Relaxed structures from a DFT study of Ni on Sc's site in Sc2O3 (Ia-3)

They can include metastable forms and reference structures, such as a clean host or a free molecule. Learned potentials proposed many of the starting structures, and made any amorphous part.

A periodic cell (NiO48Sc31, charge +2, atomic moments summing to 2.8 μB), relaxed in r2SCAN:
80
Lattice="0 0 -9.8336 0 9.8336 0 9.8336 0 0" pbc="T T T"
Sc 4.922 0.018 -9.812
Sc 7.38 7.049 -9.827
Sc 2.476 7.749 -9.807
O 3.468 1.271 -8.868
O 6.301 3.638 -8.894
O 1.39 6.243 -8.876
O 8.508 8.562 -8.892
O 8.894 1.409 -8.554
O 0.927 3.544 -8.557
O 5.823 6.353 -8.552
O 6.211 0.947 -8.438
O 3.623 3.971 -8.436
O 8.534 5.874 -8.422
O 3.919 8.556 -8.448
O 1.399 8.981 -8.344
Sc 4.907 2.442 -7.731
Sc 0.001 7.365 -7.697
Ni 2.738 0.012 -7.368
Sc 7.735 0.001 -7.378
Sc 2.105 4.914 -7.379
Sc 7.017 4.914 -7.377
Sc 9.831 2.471 -7.054
Sc 4.909 7.385 -7.023
O 1.392 0.859 -6.4
O 3.909 1.271 -6.303
O 8.533 3.958 -6.327
O 3.624 5.859 -6.315
O 6.206 8.883 -6.314
O 5.82 3.477 -6.196
O 0.928 6.285 -6.196
O 8.891 8.423 -6.198
O 8.505 1.272 -5.86
O 1.389 3.59 -5.875
O 6.304 6.19 -5.859
O 3.457 8.565 -5.89
Sc 2.472 2.087 -4.934
Sc 7.379 2.782 -4.926
Sc 4.915 4.905 -4.917
Sc 9.822 4.894 -4.915
Sc 2.435 7.012 -4.916
Sc 7.373 7.704 -4.915
Sc 0.007 9.787 -4.907
Sc 4.923 9.815 -4.936
O 6.307 1.271 -3.997
O 3.516 3.615 -3.986
O 8.444 6.197 -3.972
O 1.411 8.53 -3.956
O 0.95 1.389 -3.674
O 8.883 3.509 -3.638
O 3.967 6.314 -3.634
O 5.854 8.435 -3.633
O 3.638 0.931 -3.549
O 6.204 3.968 -3.527
O 1.282 5.846 -3.522
O 8.56 8.89 -3.524
Sc 4.918 2.454 -2.81
Sc 0.001 7.364 -2.783
Sc 2.129 0 -2.458
Sc 2.803 4.915 -2.458
Sc 7.715 4.917 -2.458
Sc 7.031 9.83 -2.459
Sc 0.002 2.466 -2.135
Sc 4.919 7.381 -2.108
O 8.559 0.942 -1.396
O 1.283 3.987 -1.395
O 6.204 5.867 -1.39
O 3.638 8.903 -1.368
O 5.856 1.396 -1.287
O 3.969 3.52 -1.284
O 8.886 6.325 -1.28
O 0.952 8.444 -1.244
O 1.407 1.3 -0.967
O 8.444 3.635 -0.946
O 3.515 6.22 -0.931
O 6.309 8.56 -0.923
Sc 0.011 0.045 -0.009
Sc 7.376 2.127 -0.004
Sc 2.437 2.814 -0.005
Sc 4.915 4.925 -0.002
Sc 9.822 4.938 -0.004

A periodic cell (NiO48Sc31, charge +2, atomic moments summing to 4.6 μB), relaxed in r2SCAN with forces of up to 0.21 eV/Å left:
80
Lattice="0 0 -9.8336 0 9.8336 0 9.8336 0 0" pbc="T T T"
Sc 0.006 0.022 -9.826
Sc 2.434 2.818 -9.828
Sc 2.459 7.729 -9.829
Sc 4.93 9.823 -9.832
O 6.308 3.638 -8.889
O 1.391 6.225 -8.886
O 8.471 8.556 -8.894
O 3.445 1.208 -8.793
O 0.93 3.537 -8.552
O 5.839 6.335 -8.552
O 8.88 1.403 -8.549
O 3.954 8.443 -8.523
O 6.189 0.948 -8.437
O 3.628 3.953 -8.433
O 8.539 5.867 -8.435
O 1.337 8.936 -8.377
Sc 4.922 2.463 -7.713
Sc 9.83 7.376 -7.702
Ni 2.808 0.016 -7.363
Sc 2.108 4.913 -7.379
Sc 7.034 4.917 -7.375
Sc 7.719 9.83 -7.376
Sc 9.826 2.464 -7.051
Sc 4.92 7.363 -7.038
O 1.347 0.892 -6.386
O 8.539 3.967 -6.317
O 3.627 5.879 -6.32
O 6.187 8.88 -6.314
O 3.963 1.393 -6.218
O 5.843 3.501 -6.197
O 0.93 6.289 -6.205
O 8.882 8.431 -6.2
O 3.436 8.634 -5.964
O 8.475 1.278 -5.86
O 1.391 3.598 -5.872
O 6.31 6.19 -5.861
Sc 4.936 0.011 -4.918
Sc 2.466 2.107 -4.916
Sc 7.384 2.791 -4.911
Sc 4.914 4.921 -4.908
Sc 9.825 4.905 -4.914
Sc 2.435 7.012 -4.927
Sc 7.374 7.71 -4.909
Sc 0.006 9.806 -4.92
O 6.312 1.278 -3.986
O 3.518 3.625 -3.98
O 8.44 6.198 -3.977
O 1.428 8.542 -3.984
O 0.944 1.386 -3.652
O 8.891 3.515 -3.63
O 3.967 6.323 -3.64
O 5.85 8.443 -3.634
O 3.637 0.934 -3.536
O 6.2 3.972 -3.526
O 1.29 5.857 -3.535
O 8.563 8.892 -3.523
Sc 4.918 2.459 -2.802
Sc 9.831 7.365 -2.794
Sc 2.799 4.918 -2.46
Sc 7.713 4.919 -2.458
Sc 2.128 9.831 -2.46
Sc 7.036 9.829 -2.457
Sc 0 2.463 -2.125
Sc 4.918 7.377 -2.113
O 8.561 0.941 -1.395
O 1.29 3.974 -1.386
O 6.199 5.86 -1.39
O 3.634 8.899 -1.378
O 5.85 1.387 -1.282
O 3.966 3.512 -1.278
O 8.892 6.317 -1.288
O 0.943 8.447 -1.268
O 1.426 1.289 -0.937
O 8.438 3.632 -0.945
O 3.517 6.21 -0.937
O 6.309 8.553 -0.927
Sc 7.376 2.122 -0.008
Sc 4.915 4.915 -0.009
Sc 9.822 4.926 -0.004
Sc 7.386 7.038 -0.004

A periodic cell (NiO48Sc31, charge -2, atomic moments summing to 1 μB), relaxed in r2SCAN with forces of up to 0.11 eV/Å left:
80
Lattice="0 0 -9.8336 0 9.8336 0 9.8336 0 0" pbc="T T T"
Sc 2.454 7.733 -9.801
O 3.513 1.283 -8.905
O 6.29 3.628 -8.913
O 1.4 6.161 -8.923
O 8.453 8.556 -8.931
O 0.946 3.512 -8.56
O 5.864 6.308 -8.556
O 6.179 0.926 -8.459
O 8.752 1.557 -8.475
O 3.624 3.967 -8.457
O 8.539 5.841 -8.463
O 4.053 8.452 -8.545
O 1.411 8.739 -8.288
Sc 0.014 7.411 -7.767
Sc 4.912 2.45 -7.745
Sc 7.778 0.028 -7.459
Sc 2.101 4.906 -7.398
Sc 7.026 4.907 -7.404
Sc 2.807 9.815 -7.388
Sc 9.813 2.452 -7.049
Sc 4.943 7.389 -7.033
O 1.294 0.952 -6.324
O 8.539 3.993 -6.309
O 3.632 5.854 -6.334
O 6.227 8.91 -6.331
O 3.989 1.406 -6.203
O 5.854 3.521 -6.218
O 0.933 6.3 -6.223
O 8.899 8.445 -6.233
O 1.401 3.637 -5.858
O 6.32 6.201 -5.868
O 8.447 1.29 -5.825
O 3.551 8.54 -5.85
Sc 0.003 0.002 -4.941
Sc 4.929 0.004 -4.932
Sc 2.449 2.102 -4.925
Sc 7.385 2.809 -4.918
Sc 0.001 4.922 -4.927
Sc 4.916 4.917 -4.932
Sc 2.448 7.024 -4.947
Sc 7.387 7.742 -4.946
O 6.298 1.297 -3.993
O 3.516 3.634 -3.99
O 8.434 6.211 -3.997
O 1.386 8.54 -4.022
O 0.931 1.39 -3.654
O 5.854 8.431 -3.652
O 8.896 3.531 -3.638
O 3.976 6.312 -3.642
O 8.539 8.904 -3.558
O 3.619 0.93 -3.537
O 6.199 3.981 -3.532
O 1.292 5.854 -3.542
Sc 4.902 2.446 -2.82
Sc 0.002 7.399 -2.805
Sc 7.033 0.008 -2.458
Sc 2.803 4.928 -2.457
Sc 7.732 4.921 -2.467
Sc 2.091 9.806 -2.436
Sc 9.83 2.427 -2.105
Sc 4.916 7.382 -2.114
O 8.454 1.059 -1.496
O 1.289 3.987 -1.404
O 6.205 5.856 -1.413
O 3.653 8.9 -1.404
O 5.803 1.387 -1.308
O 3.966 3.522 -1.303
O 8.893 6.305 -1.308
O 1.077 8.28 -1.336
O 1.393 1.267 -1.006
O 6.311 8.543 -0.962
O 8.433 3.661 -0.948
O 3.54 6.204 -0.943
Ni 9.707 9.646 -0.409
Sc 4.916 0 -0.017
Sc 7.396 2.107 -0.02
Sc 2.42 2.759 -0.029
Sc 4.916 4.916 -0.013
Sc 9.83 4.91 -0.013
Sc 7.41 7.052 -0.014

A periodic cell (NiO48Sc31, charge -2, atomic moments summing to 1 μB), relaxed in r2SCAN:
80
Lattice="0 0 -9.8336 0 9.8336 0 9.8336 0 0" pbc="T T T"
Ni 0.042 0.008 -9.806
Sc 7.449 2.058 -9.819
Sc 0.016 4.906 -9.817
Sc 4.936 4.905 -9.818
Sc 7.388 7.01 -9.798
Sc 2.42 7.754 -9.815
Sc 4.934 9.823 -9.818
O 3.543 1.284 -8.874
O 6.332 3.601 -8.886
O 1.402 6.194 -8.884
O 8.243 8.405 -8.69
O 8.876 1.393 -8.501
O 0.961 3.513 -8.531
O 5.851 6.275 -8.521
O 4.006 8.435 -8.528
O 6.209 0.921 -8.423
O 3.657 3.978 -8.414
O 8.556 5.776 -8.432
O 1.292 8.845 -8.382
Sc 4.938 2.44 -7.718
Sc 9.809 7.404 -7.737
Sc 2.112 4.912 -7.369
Sc 7.038 4.886 -7.369
Sc 2.791 9.814 -7.389
Sc 7.748 9.82 -7.375
Sc 0.006 2.422 -7.035
Sc 4.943 7.375 -7.01
O 1.307 0.934 -6.299
O 8.557 3.963 -6.284
O 3.644 5.846 -6.3
O 6.217 8.888 -6.274
O 3.993 1.383 -6.195
O 5.869 3.504 -6.184
O 0.941 6.296 -6.201
O 8.926 8.428 -6.148
O 8.464 1.285 -5.808
O 1.417 3.624 -5.841
O 6.332 6.191 -5.838
O 3.54 8.534 -5.846
Sc 2.469 2.096 -4.907
Sc 7.407 2.796 -4.885
Sc 0.017 4.906 -4.9
Sc 4.934 4.907 -4.903
Sc 2.459 7.016 -4.92
Sc 7.398 7.72 -4.894
Sc 0.018 9.822 -4.9
Sc 4.935 9.822 -4.901
O 6.33 1.278 -3.957
O 3.539 3.623 -3.963
O 8.451 6.19 -3.958
O 1.405 8.526 -3.994
O 0.941 1.385 -3.655
O 8.923 3.516 -3.604
O 3.996 6.308 -3.62
O 5.873 8.428 -3.609
O 3.65 0.926 -3.529
O 6.222 3.967 -3.504
O 1.309 5.851 -3.518
O 8.563 8.878 -3.502
Sc 4.928 2.435 -2.792
Sc 0.029 7.392 -2.764
Sc 2.825 4.926 -2.433
Sc 7.755 4.899 -2.432
Sc 2.119 9.825 -2.428
Sc 7.078 9.831 -2.415
Sc 0.055 2.412 -2.068
Sc 4.932 7.372 -2.087
O 8.574 0.97 -1.421
O 1.31 4.037 -1.368
O 6.21 5.833 -1.39
O 3.66 8.89 -1.38
O 5.865 1.376 -1.274
O 4.016 3.538 -1.283
O 8.906 6.301 -1.269
O 0.997 8.419 -1.3
O 1.616 1.405 -1.109
O 8.466 3.619 -0.917
O 3.536 6.211 -0.915
O 6.324 8.529 -0.928
Sc 2.477 2.803 -0.005

A periodic cell (NiO48Sc31, charge -2, atomic moments summing to 1 μB), relaxed in r2SCAN with forces of up to 0.12 eV/Å left:
80
Lattice="0 0 -9.8336 0 9.8336 0 9.8336 0 0" pbc="T T T"
Sc 7.396 7.046 -9.825
Sc 2.421 7.753 -9.805
O 3.526 1.29 -8.891
O 6.306 3.617 -8.908
O 1.393 6.174 -8.906
O 8.398 8.51 -8.841
O 8.845 1.445 -8.541
O 0.942 3.521 -8.549
O 5.856 6.3 -8.543
O 4.032 8.447 -8.54
O 6.197 0.932 -8.45
O 3.635 3.979 -8.436
O 8.538 5.822 -8.448
O 1.377 8.764 -8.292
Sc 4.92 2.451 -7.736
Sc 0.001 7.4 -7.741
Sc 7.756 0.002 -7.424
Sc 2.101 4.909 -7.384
Sc 7.025 4.9 -7.391
Sc 2.804 9.816 -7.381
Sc 9.823 2.433 -7.055
Sc 4.932 7.383 -7.023
O 1.292 0.944 -6.307
O 8.542 3.974 -6.31
O 3.63 5.852 -6.317
O 6.215 8.901 -6.313
O 3.989 1.405 -6.196
O 5.855 3.52 -6.205
O 0.933 6.293 -6.207
O 8.9 8.44 -6.19
O 1.397 3.628 -5.855
O 6.318 6.198 -5.857
O 8.445 1.291 -5.839
O 3.542 8.538 -5.843
Sc -0.001 0 -4.918
Sc 4.916 0 -4.92
Sc 2.452 2.102 -4.919
Sc 7.385 2.807 -4.907
Sc 4.916 4.917 -4.92
Sc 9.832 4.917 -4.919
Sc 2.446 7.025 -4.933
Sc 7.379 7.731 -4.919
O 6.29 1.296 -3.996
O 3.515 3.636 -3.981
O 8.434 6.205 -3.984
O 1.387 8.541 -4
O 0.931 1.395 -3.648
O 8.897 3.54 -3.632
O 3.976 6.313 -3.632
O 5.841 8.429 -3.642
O 3.616 0.933 -3.526
O 6.202 3.981 -3.522
O 1.289 5.86 -3.528
O 8.539 8.89 -3.531
Sc 4.9 2.45 -2.815
Sc 0.007 7.4 -2.784
Sc 7.027 0.017 -2.458
Sc 7.731 4.924 -2.455
Sc 2.805 4.932 -2.448
Sc 2.074 9.832 -2.416
Sc 9.829 2.433 -2.098
Sc 4.913 7.383 -2.102
O 8.454 1.069 -1.546
O 1.293 4.011 -1.39
O 6.196 5.853 -1.403
O 3.633 8.9 -1.39
O 5.799 1.386 -1.297
O 3.975 3.534 -1.295
O 8.89 6.313 -1.29
O 0.987 8.387 -1.298
O 1.433 1.323 -0.997
O 8.438 3.659 -0.932
O 3.525 6.214 -0.931
O 6.306 8.544 -0.947
Ni 0 -0.001 -0.003
Sc 4.915 -0.001 -0.003
Sc 7.411 2.08 -0.033
Sc 2.435 2.786 -0.014
Sc 4.917 4.917 -0.002
Sc 9.831 4.916 -0.002

A periodic cell (NiO96Sc63, charge -1, atomic moments summing to 2 μB), relaxed in r2SCAN:
160
Lattice="-9.8336 -9.8336 0 -9.8336 0 -9.8336 0 -9.8336 -9.8336" pbc="T T T"
O -11.235 -11.127 -18.726
O -13.813 -13.355 -18.377
O -16.033 -15.685 -18.266
Sc -12.64 -14.749 -17.214
Sc -11.912 -9.836 -17.245
Sc -14.746 -12.288 -16.856
Sc -9.836 -7.391 -16.877
O -16.036 -13.81 -16.141
O -13.458 -10.772 -16.145
O -8.543 -8.891 -16.133
O -15.684 -18.266 -16.033
O -13.811 -16.142 -16.036
O -10.764 -11.224 -16.031
O -18.266 -16.033 -15.685
O -13.351 -13.461 -15.69
O -11.221 -8.543 -15.68
Sc -12.289 -11.934 -14.756
Sc -9.833 -9.83 -14.753
Sc -7.374 -7.723 -14.751
Sc -12.288 -16.855 -14.746
Sc -14.747 -14.748 -14.747
Sc -17.214 -12.641 -14.749
O -13.354 -18.377 -13.813
O -16.141 -16.036 -13.81
O -11.226 -13.459 -13.812
O -8.438 -11.123 -13.81
O -13.355 -8.548 -13.811
O -10.772 -16.144 -13.459
O -15.689 -13.351 -13.461
O -13.813 -11.227 -13.46
O -8.893 -8.439 -13.456
O -10.769 -6.312 -13.46
O -13.46 -15.69 -13.352
O -18.376 -13.814 -13.354
O -8.547 -13.812 -13.355
O -11.121 -10.77 -13.354
O -6.206 -8.898 -13.355
Sc -14.748 -17.214 -12.64
Sc -9.835 -12.292 -12.644
Sc -11.933 -14.755 -12.289
Sc -16.855 -14.746 -12.289
Sc -12.643 -9.836 -12.292
Sc -7.727 -9.835 -12.293
Sc -2.79 -9.831 -12.277
Sc -11.943 -4.915 -12.292
Sc -9.836 -17.244 -11.913
Sc -14.755 -12.29 -11.934
Sc -4.915 -12.293 -11.943
Sc -9.832 -7.375 -11.94
O -11.127 -18.725 -11.235
O -8.543 -15.68 -11.222
O -13.459 -13.813 -11.226
O -16.031 -10.765 -11.225
O -6.21 -10.774 -11.23
O -11.12 -8.898 -11.228
O -8.543 -5.858 -11.229
O -10.769 -13.353 -11.121
O -18.726 -11.234 -11.127
O -8.898 -11.229 -11.12
O -13.809 -8.44 -11.124
O -3.987 -8.446 -11.123
O -5.855 -6.311 -11.12
O -10.775 -3.533 -11.124
O -11.224 -16.031 -10.765
O -16.144 -13.458 -10.772
O -6.312 -13.46 -10.769
O -13.353 -11.122 -10.771
O -3.533 -11.124 -10.777
O -8.438 -8.547 -10.769
O -11.229 -6.211 -10.774
Sc -7.39 -16.877 -9.837
Sc -9.829 -14.753 -9.833
Sc -12.291 -12.644 -9.834
Sc -17.244 -11.912 -9.836
Sc -7.374 -11.939 -9.832
Sc -14.752 -9.833 -9.83
Sc -9.833 -9.834 -9.834
Sc -4.914 -9.834 -9.837
Sc -2.422 -7.755 -9.831
Sc -12.292 -7.728 -9.835
Sc -7.375 -7.023 -9.833
Sc -9.837 -4.915 -9.834
Sc -4.916 -4.917 -9.834
Sc -12.276 -2.79 -9.83
O -8.438 -13.456 -8.893
O -11.228 -11.12 -8.898
O -16.133 -8.543 -8.89
O -6.313 -8.545 -8.896
O -13.355 -6.207 -8.898
O -3.522 -6.209 -8.895
O -8.442 -3.636 -8.902
O -8.891 -16.134 -8.543
O -13.811 -13.356 -8.547
O -15.68 -11.221 -8.544
O -5.858 -11.228 -8.544
O -10.769 -8.438 -8.547
O -0.94 -8.433 -8.541
O -8.897 -6.315 -8.546
O -11.123 -13.809 -8.439
O -8.546 -10.77 -8.439
O -13.456 -8.893 -8.437
O -3.636 -8.902 -8.442
O -6.207 -5.854 -8.441
O -11.123 -3.988 -8.445
O -8.54 -0.942 -8.433
Sc -9.831 -2.423 -7.754
Sc -9.834 -12.293 -7.728
Sc -14.752 -7.375 -7.724
Sc -4.911 -7.377 -7.733
Sc -7.724 -14.752 -7.375
Sc -16.877 -9.836 -7.39
Sc -11.939 -9.832 -7.375
Sc -7.023 -9.831 -7.375
Sc -7.733 -4.912 -7.378
Sc -2.812 -4.921 -7.378
Sc -9.832 -7.376 -7.023
Sc -4.918 -2.453 -7.027
O -13.46 -10.769 -6.312
O -8.545 -8.897 -6.314
O -11.119 -5.856 -6.312
O -1.29 -5.854 -6.313
O -6.206 -3.977 -6.315
O -8.898 -13.355 -6.207
O -10.774 -11.229 -6.211
O -5.854 -8.44 -6.207
O -3.977 -6.316 -6.206
O -8.895 -3.523 -6.208
O -6.311 -11.12 -5.856
O -11.228 -8.544 -5.857
O -8.441 -6.208 -5.855
O -3.526 -3.631 -5.856
O -6.312 -1.29 -5.854
Sc -12.292 -11.944 -4.916
Sc -9.834 -9.837 -4.914
Sc -4.916 -9.834 -4.917
Sc -7.377 -7.733 -4.911
Sc -2.453 -7.027 -4.918
Sc -9.833 -4.917 -4.917
Sc -4.919 -4.92 -4.92
Sc 0 -4.917 -4.917
Sc -7.378 -2.812 -4.921
Sc -4.916 0 -4.917
O -8.445 -11.124 -3.987
O -6.315 -6.206 -3.977
O -1.401 -3.634 -3.982
O -8.902 -8.443 -3.636
O -5.856 -3.526 -3.631
O -3.982 -1.401 -3.634
O -11.124 -10.777 -3.534
O -6.208 -8.895 -3.522
O -3.63 -5.857 -3.527
Sc -9.83 -12.276 -2.79
Sc -4.92 -7.379 -2.811
Sc -7.026 -4.918 -2.454
Sc -7.754 -9.831 -2.423
O -3.633 -3.982 -1.401
O -5.853 -6.312 -1.291
O -8.432 -8.541 -0.941
Sc -4.916 -4.917 0
Ni 0 0 0

A periodic cell (NiO96Sc63, charge +1), relaxed in r2SCAN:
160
Lattice="-9.8336 -9.8336 0 -9.8336 0 -9.8336 0 -9.8336 -9.8336" pbc="T T T"
O -11.098 -11.052 -18.864
O -13.802 -13.343 -18.389
O -16.047 -15.692 -18.273
Sc -12.637 -14.74 -17.213
Sc -11.903 -9.854 -17.231
Sc -14.753 -12.291 -16.86
Sc -9.799 -7.385 -16.867
O -13.451 -10.773 -16.161
O -16.043 -13.809 -16.143
O -10.772 -11.232 -16.077
O -8.54 -8.906 -16.136
O -15.691 -18.271 -16.048
O -13.81 -16.142 -16.044
O -18.271 -16.046 -15.693
O -13.359 -13.464 -15.696
O -11.228 -8.549 -15.745
Sc -12.291 -16.858 -14.754
Sc -14.751 -14.751 -14.752
Sc -12.296 -11.944 -14.761
Sc -9.834 -9.838 -14.752
Sc -17.212 -12.636 -14.741
Sc -7.372 -7.729 -14.74
O -13.342 -18.387 -13.803
O -16.142 -16.043 -13.812
O -11.231 -13.467 -13.815
O -8.448 -11.125 -13.814
O -13.351 -8.55 -13.818
O -10.772 -16.16 -13.453
O -15.694 -13.36 -13.466
O -13.814 -11.231 -13.468
O -8.902 -8.445 -13.466
O -10.77 -6.313 -13.468
O -13.464 -15.695 -13.361
O -8.549 -13.818 -13.352
O -11.123 -10.774 -13.374
O -6.2 -8.896 -13.356
O -18.387 -13.802 -13.343
Sc -14.74 -17.212 -12.638
Sc -9.837 -12.296 -12.644
Sc -16.857 -14.752 -12.292
Sc -11.944 -14.759 -12.297
Sc -2.801 -9.868 -12.283
Sc -12.642 -9.837 -12.297
Sc -7.728 -9.835 -12.292
Sc -11.938 -4.928 -12.296
Sc -9.854 -17.23 -11.905
Sc -14.759 -12.296 -11.946
Sc -4.928 -12.295 -11.94
Sc -9.832 -7.376 -11.94
O -8.549 -15.745 -11.23
O -13.466 -13.815 -11.233
O -16.076 -10.773 -11.234
O -6.203 -10.765 -11.223
O -11.122 -8.896 -11.23
O -8.541 -5.854 -11.221
O -11.052 -18.862 -11.1
O -10.774 -13.373 -11.125
O -8.896 -11.229 -11.124
O -18.863 -11.098 -11.053
O -13.813 -8.448 -11.126
O -3.923 -8.438 -11.119
O -5.849 -6.316 -11.119
O -10.761 -3.533 -11.129
O -11.232 -16.076 -10.774
O -16.159 -13.451 -10.774
O -6.313 -13.467 -10.772
O -13.373 -11.124 -10.776
O -3.533 -11.128 -10.763
O -8.437 -8.545 -10.772
O -11.222 -6.203 -10.767
Sc -17.23 -11.903 -9.855
Sc -12.281 -2.801 -9.868
Sc -7.386 -16.867 -9.802
Sc -9.838 -14.75 -9.836
Sc -12.296 -12.642 -9.839
Sc -7.376 -11.939 -9.833
Sc -14.751 -9.835 -9.84
Sc -9.834 -9.833 -9.835
Sc -4.916 -9.832 -9.83
Sc -2.436 -7.764 -9.814
Sc -12.291 -7.728 -9.836
Sc -7.371 -7.025 -9.831
Sc -9.828 -4.917 -9.834
Sc -4.917 -4.917 -9.835
O -8.445 -13.464 -8.903
O -11.23 -11.122 -8.898
O -16.134 -8.539 -8.907
O -6.295 -8.543 -8.894
O -13.354 -6.2 -8.898
O -3.508 -6.216 -8.896
O -8.435 -3.591 -8.896
O -13.818 -13.351 -8.551
O -15.744 -11.229 -8.551
O -0.804 -8.568 -8.616
O -8.615 -0.804 -8.571
O -8.905 -16.134 -8.541
O -5.854 -11.22 -8.544
O -10.771 -8.438 -8.546
O -8.893 -6.295 -8.544
O -11.125 -13.813 -8.449
O -8.545 -10.771 -8.44
O -13.464 -8.903 -8.446
O -3.591 -8.895 -8.436
O -6.2 -5.853 -8.437
O -11.118 -3.923 -8.44
Sc -9.813 -2.438 -7.765
Sc -9.835 -12.291 -7.729
Sc -14.738 -7.372 -7.731
Sc -4.908 -7.371 -7.724
Sc -7.729 -14.738 -7.374
Sc -16.866 -9.798 -7.387
Sc -11.939 -9.832 -7.377
Sc -7.025 -9.831 -7.373
Sc -7.722 -4.908 -7.372
Sc -2.809 -4.915 -7.378
Sc -9.83 -7.371 -7.026
Sc -4.928 -2.455 -7.032
O -13.467 -10.771 -6.314
O -8.543 -8.894 -6.296
O -1.28 -5.865 -6.326
O -11.117 -5.85 -6.317
O -6.203 -3.973 -6.308
O -8.897 -13.354 -6.201
O -10.766 -11.222 -6.204
O -5.853 -8.436 -6.202
O -3.973 -6.307 -6.204
O -8.895 -3.508 -6.217
O -6.316 -11.118 -5.851
O -11.22 -8.542 -5.855
O -8.436 -6.201 -5.855
O -3.525 -3.625 -5.859
O -6.325 -1.28 -5.867
Sc -12.295 -11.939 -4.93
Sc -9.833 -9.829 -4.918
Sc -4.917 -9.834 -4.918
Sc -7.371 -7.722 -4.909
Sc -2.455 -7.031 -4.929
Sc -9.834 -4.917 -4.918
Sc -4.916 -4.916 -4.917
Sc 0 -4.917 -4.918
Sc -7.376 -2.809 -4.917
Sc -4.917 0 -4.918
O -6.308 -6.203 -3.974
O -1.395 -3.621 -3.977
O -8.438 -11.118 -3.924
O -8.895 -8.435 -3.594
O -5.858 -3.525 -3.626
O -3.976 -1.395 -3.622
O -11.128 -10.762 -3.534
O -6.216 -8.894 -3.509
O -3.624 -5.858 -3.527
Sc -9.867 -12.282 -2.802
Sc -4.915 -7.376 -2.81
Sc -7.031 -4.928 -2.456
Sc -7.764 -9.813 -2.439
O -3.62 -3.976 -1.396
O -5.865 -6.325 -1.281
O -8.568 -8.616 -0.806
Sc -4.917 -4.917 -0.001
Ni 0 0 -0.001
